{"formula": "tetragonal Fe1 Ni1 O6 Sr2", "sg": "P4/mmm, No. 123", "xc": "DFT-PBE", "cell volume per atom [Å3/atom]": 11}
{"formula": "monoclinic Co2 Pd2 Si4 Ti1 V3", "sg": "Pm, No. 6", "xc": "DFT-PBEsol", "density of states N(E) averaged over approximately EF ± 0.4 eV [states/eV per atom]": 0.707, "mixing enthalpy with respect to Pm TiV3Co4Si4 and Pm TiV3Pd4Si4 [meV/atom]": 10.61}
{"formula": "trigonal Pb3 S2 Se1", "sg": "P-3m1, No. 164", "case": "neutral V_Se, 36-atom supercell, referenced to the pure elements", "xc": "DFT-PBEsol", "remark": "doubtful", "E_f [eV]": 2.0}
{"formula": "BiSb3Sn4O14", "sg": "R-3m", "xc": "SevenNet-0 (machine-learned potential)", "remark": "doubtful: the cell and its end members may not have kept one structure", "mixing enthalpy with respect to Fd-3m Bi2Sn2O7 and Fd-3m Sb2Sn2O7 [meV/atom]": -3.387}
{"formula": "tetragonal ZrOS (1 0 0) surface", "case": "t_film = 9.0 Å", "xc": "DFT-r2SCAN", "computed lowest direct bandgap [eV]": 1.943}
{"formula": "Mg2ZnAl2Si3N8", "sg": "Pm", "xc": "SevenNet-l3i5 (machine-learned potential)", "ΔEf [eV per atom]": -1.0}
{"formula": "monoclinic O2 Si1", "sg": "C2, No. 5", "case": "N_O (site 5 of 5), doped with 6.25% nitrogen", "xc": "DFT-PBEsol", "total magnetization of the cell [μB]": 1, "maximum spin magnetic moment on a single atom [μB]": 0.501}
{"formula": "tetragonal Hf1 N2 Ti1", "sg": "P4/mmm, No. 123", "xc": "DFT (LDA)", "density of states N(E) averaged over approximately EF ± 0.2 eV [states/eV per atom]": 0.402, "mean magnitude of the group velocity on the Fermi surface [10⁵ m/s]": 7.484}
{"formula": "trigonal Ge2 Se2 Sn1 Te1", "sg": "P3m1, No. 156", "xc": "DFT-PBE", "a-axis length [Å]": 4.152, "lattice constant c [Å]": 10.80, "theoretical density [g cm⁻³]": 5.662, "mean nearest-neighbour distance [Å]": 2.803, "average bond length from Se to its 3 closest atoms [Å]": 2.783}
{"formula": "monoclinic Al2 Ge1 O7 Si1 (0 1 0) surface", "sg": "Cm, No. 8", "case": "t_film = 7.8 Å", "xc": "PBE0@PBE", "IP [eV]": 9.1}
{"formula": "tetragonal C3 Ta2 Zr1 (0 0 1) surface", "sg": "I4/mmm, No. 139", "case": "t_film = 20.3 Å", "xc": "MACE-MPA-0 (machine-learned potential)", "specific surface energy [J/m2]": 2.1}
{"formula": "rhombohedral Bi1 Sb1 Se3", "sg": "R3m, No. 160", "xc": "PET-MAD-S 1.6+D3(BJ) (machine-learned potential)", "ΔEf [eV per atom]": -0.4}
{"formula": "monoclinic Ga1 Se1", "sg": "C2/m, No. 12", "xc": "r2SCAN+D3(BJ)", "cell volume per atom [Å3/atom]": 25, "measured": "Ga1 Se1 (P63/mmc): volume = 24.24 Å³/atom (diffraction)"}
{"formula": "monoclinic Ge5 S1 Se2 Te2 (0 1 0) surface", "sg": "Cm, No. 8", "case": "t_film = 6.0 Å", "xc": "DFT (LDA)", "remark": "doubtful: the cell's symmetry or starting geometry may have kept it from a lower structure", "IP [eV]": 5.0}
{"formula": "hexagonal Ag1 Cd1 (11-20) surface", "sg": "P-6m2, No. 187", "case": "t_film = 10.5 Å", "xc": "PBE+D3", "remark": "doubtful", "density of states N(E) averaged over approximately EF ± 0.2 eV [states/eV per atom]": 0.340}
{"formula": "cubic As3 Ga4 Sb1", "sg": "P-43m, No. 215", "case": "neutral Ga_Sb, 32 atoms per supercell", "xc": "DFT-PBEsol", "avg. 1NN radial relaxation around the defect (+ outward, − inward) [Å]": -0.134, "largest host-atom relaxation distance [Å]": 0.134}
{"formula": "Pb3Si3N8", "sg": "C2", "xc": "DFT-r2SCAN", "a-axis length [Å]": 9.837, "b [Å]": 7.210, "lattice constant c [Å]": 6.828, "β (conventional cell) [°]": 131.3}
{"formula": "rhombohedral Al2 O3 (11-20) surface", "sg": "R3m, No. 160", "case": "t_film = 7.6 Å", "xc": "DFT-PBE", "electron affinity χ [eV]": 3.5, "measured": "Al2 O3 (phase not stated): electron affinity = 1.35 eV"}
{"formula": "rhombohedral Ge3 Ir4 Si1", "sg": "R3, No. 146", "case": "Ga_Si, 1/4 substitution", "xc": "DFT-PBEsol", "a-axis length [Å]": 6.863, "lattice constant c [Å]": 8.327, "doped-site bond distance d_avg, averaged over the 13 nearest neighbours [Å]": 2.806, "atomic volume change ΔΩ/Ω0 [%]": 0.460}
{"formula": "triclinic Ga1 In1 Sb2", "sg": "P1, No. 1", "case": "Cd_In (site 1 of 3), 1/6 substitution", "xc": "PET-OMAD-S (machine-learned potential)", "energy of substitution [eV]": 0.4}
{"formula": "tetragonal Ga1 Mn1 Ni2", "sg": "I4/mmm, No. 139", "xc": "MACE-MPA-0 (machine-learned potential)", "cell volume per atom [Å3/atom]": 12}
{"formula": "LiPt6Pd", "sg": "P4/mmm", "xc": "DFT-PBE", "density of states N(E) averaged over approximately EF ± 0.4 eV [states/eV per atom]": 1.070}
{"formula": "rhombohedral C2 Si1 Ta1", "sg": "R3m, No. 160", "case": "neutral V_Si, 28-atom supercell, referenced to the pure elements", "xc": "optB88-vdW", "remark": "doubtful: it includes the strain energy of another functional's geometry", "E_f [eV]": 3.3}
{"formula": "HfSiO4", "sg": "I41/amd", "xc": "DFT-r2SCAN", "remark": "doubtful: it includes the strain energy of another functional's geometry", "ΔEf [eV per atom]": -3.5, "measured": "formation enthalpy = -2050 kJ/mol (powder, 298 K, drop solution calorimetry)"}
{"formula": "tetragonal S4 Te1 Zn5 (1 0 0) surface", "sg": "I-4m2, No. 119", "case": "t_film = 6.0 Å", "xc": "DFT-PBE", "computed lowest direct bandgap [eV]": 1.344}
{"formula": "trigonal Mo3 Se2 Te6 W1", "sg": "P3m1, No. 156", "case": "neutral Se_Te (site 5 of 6), 36-atom supercell, referenced to the pure elements", "xc": "DFT-PBE", "remark": "doubtful: it includes the strain energy of another functional's geometry", "E_f [eV]": -0.9}
{"formula": "orthorhombic Ge1 N2 Sn1", "sg": "Ima2, No. 46", "case": "In_Sn, 1/8 substitution", "xc": "DFT-PBEsol", "energy of substitution [eV]": 0.6}
{"formula": "monoclinic Al6 Ga1 P7", "sg": "Cm, No. 8", "case": "neutral V_P (site 3 of 7), 42-atom supercell, referenced to the pure elements", "xc": "DFT-PBEsol", "E_f [eV]": 3.9}
{"formula": "hexagonal Cl6 Cs1 Ni2 Rb1", "sg": "P-6m2, No. 187", "xc": "DFT-PBE", "ΔEf [eV per atom]": -1.2}
{"formula": "rhombohedral Mo1 N1 W1 (11-20) surface", "sg": "R3m, No. 160", "case": "t_film = 7.2 Å", "xc": "DFT-r2SCAN", "workfunction [eV]": 4.2}
{"formula": "monoclinic Ge2 Si3 (0 0 1) surface", "sg": "C2/m, No. 12", "case": "5.3 Å slab, dangling bonds saturated with H", "xc": "HSE06@PBE", "computed lowest direct bandgap [eV]": 3.068}
{"formula": "BaSr3Pb4", "sg": "Cm", "xc": "DFT-PBE", "theoretical density [g cm⁻³]": 6.596, "mean nearest-neighbour distance [Å]": 3.346, "a-axis length [Å]": 10.37, "b [Å]": 9.475, "lattice constant c [Å]": 6.810, "β (conventional cell) [°]": 112.3}